Simulation summary

DFT-PBE gives fcc Co a volume of 10.9 Å^3/atom. In experiments on it, the volume is 11.17 Å³/atom (diffraction).